DFT results

Crystal & Symmetry & Case & Theory & Remark & Result & lab value \\
\hline
WTaCSi & P3m1 & - & PET-MAD-S 1.6 (machine-learned potential) & without LO-TO splitting & highest Γ-point phonon frequency 636 cm⁻¹ & - \\
Ga2AlN3 & I-4m2 & - & DFT-PBEsol & - & Voigt–Reuss–Hill shear modulus 109.2 GPa; polycrystalline Young's modulus (Hill) 275.9 GPa; second-order elastic constant C11 376.1 GPa; second-order elastic constant C12 55.37 GPa; second-order elastic constant C13 152.6 GPa & - \\
ordered Ga0.5Al0.5P & P-4m2 & +1% biaxial strain parallel to (001) & WC & - & effective mass of electrons 0.28 mₑ & - \\
niccolite (NiAs) & - & +2% biaxial strain parallel to (0001) & DFT-r2SCAN & - & N(E) within ~0.2 eV of EF 0.560 states/eV per atom; average band velocity magnitude at EF 5.449 10⁵ m/s; strain energy Es 9.076 meV per atom; average of the two in-plane principal stresses (tension taken as positive) 4.882 GPa & - \\
cubic KMgCl3 & - & - & SCAN & - & min. optical phonon freq. at Γ (imag. as negative) 48.26 cm⁻¹ & - \\
CaMg2Bi2 & P-3m1 & at 4 GPa & DFT (LDA) & - & atomic volume 26.2 Å³/atom & CaMg2Bi2 (P-3m1) at ambient pressure: volume 29.76 Å³/atom (diffraction) \\
antiperovskite Sr3NSb & - & at 3 GPa & DFT-PBEsol & - & a 5.042 Å; ρ_calc 5.165 g/cm^3; mean nearest-neighbour distance 2.730 Å; distance from strontium to the closest atom in its first coordination shell 2.521 Å; distance from Sr to its farthest first-shell neighbor 2.521 Å; volumetric strain -5.120 % & Sr3NSb (Pm-3m) at ambient pressure: a = 5.173 Å (Guinier powder XRD) \\
gray tin (Sn) & - & at 1 GPa & GFN1-xTB (tight binding) & - & atomic volume 33.9 Å³/atom & Sn (Fd-3m) at ambient pressure: volume 34.19 Å³/atom (diffraction) \\
wurtzite BP & - & - & DFT (LDA) & - & atomic volume 11.4 Å³/atom & BP (F-43m): volume 11.77 Å³/atom (diffraction) \\
CaNiH3 & Pm-3m & - & DFT-r2SCAN & - & atomic volume 8.6 Å³/atom & volume 8.96 Å³/atom (diffraction) \\
PtBiSe & P2_13 & - & rSCAN & - & atomic volume 23.0 Å³/atom & - \\
InGa2Sb3 & I-4m2 & - & DFT-PBEsol & - & bulk modulus 48 GPa & - \\
Heusler ScPd2Sn & Fm-3m & - & DFT (LDA) & - & N(E) within ~0.2 eV of EF 0.481 states/eV per atom; average band velocity magnitude at EF 4.911 10⁵ m/s & - \\
wurtzite CdTe & P6_3mc & - & DFT (LDA) & - & Voigt–Reuss–Hill shear modulus 14.79 GPa; polycrystalline Young's modulus (Hill) 39.99 GPa; ΔE relative to the ZB phase 4.49 meV per atom; Voigt-Reuss-Hill Poisson ratio ν_VRH 0.352; vL (polycrystal) 3.302 km s⁻¹ & CdTe (F-43m): shear modulus 13.9 GPa (polycrystal), Poisson's ratio 0.4, longitudinal speed of sound 3.08 km/s; CdTe (zincblende, F-43m): Young's modulus 37 GPa \\
Hf2ZrCN2 & P3m1 & - & DFT-PBEsol & - & formation enthalpy -1.62 eV atom⁻¹ & - \\
cubic GaAs & - & +3% biaxial strain parallel to (111) & DFT-PBE & - & strain energy Es 16.59 meV per atom; average of the two in-plane principal stresses (tension taken as positive) 3.694 GPa & - \\
Ta3TiC4 & P4/mmm & - & DFT-r2SCAN & doubtful: it includes the strain energy of another functional's geometry & formation enthalpy -0.84 eV atom⁻¹ & - \\
graphite (C) & P6_3/mmc & +1% equibiaxial strain in (0001), other strain components zero & optB88-vdW & - & strain energy Es 6.280 meV per atom; average of the two in-plane principal stresses (tension taken as positive) 11.77 GPa & - \\
Zr2TaWN2 & P4mm & - & DFT-r2SCAN & - & N(E) within ~0.2 eV of EF 0.798 states/eV per atom & - \\
NaCl-type SrO & - & +1% biaxial strain parallel to (111) & PBEsol+D3(BJ) & - & effective mass of electrons 0.50 mₑ & unstrained SrO (Fm-3m): electron mass 0.77 m_e (polaron, Hall mobility) \\
ScCu2 & I4/mmm & - & DFT-PBEsol & - & a 3.254 Å; lattice constant c 8.260 Å; ρ_calc 6.534 g/cm^3; mean nearest-neighbour distance 2.644 Å & - \\
Ti2YN & P6_3/mmc & - & DFT-PBEsol & - & atomic volume 16.0 Å³/atom & - \\
δ-Al3Ni2 & P-3m1 & +3% uniaxial strain along [0001] & DFT-r2SCAN & doubtful & strain energy Es 10.65 meV per atom & - \\
L12 HfIr3 & - & - & DFT-PBEsol & - & a 3.921 Å; ρ_calc 20.80 g/cm^3; mean nearest-neighbour distance 2.772 Å & a = 3.935 Å (L1_2) \\